Simulation summary

* Hf3Ge2 (P4/mbm): rev-vdW-DF2 formation energy -0.71 eV/atom
* M'-type TaYO4: r2SCAN+rVV10, corrected for spin-orbit coupling formation energy -3.62 eV/atom [measured: formation enthalpy -2067 kJ/mol (M' monoclinic, powder, 298 K, oxide melt solution calorimetry with literature oxide enthalpies)]
* D024 Pd3Zr: HSE06 formation energy -0.97 eV/atom [measured: formation enthalpy -338 kJ/mol]
* ReCl3 (R-3m): PBEsol (remark: it relaxed far from the starting structure) formation energy -0.77 eV/atom [measured: formation enthalpy -264 kJ/mol, or -0.684 eV/atom (298 K)]
* rock-salt TiC: revTPSS formation energy -0.97 eV/atom [measured: formation enthalpy -179.6 kJ/mol (B1, 298 K)]
* NiLa3 (Pnma): RPBE formation energy -0.19 eV/atom [measured: formation enthalpy -52.1 kJ/mol]
* SnAu2K2S4 (P-1): optB88-vdW formation energy -0.76 eV/atom
* Ir2Gd (Fd-3m): LDA formation energy -0.79 eV/atom [measured: formation enthalpy -210 kJ/mol (powder, direct synthesis calorimetry)]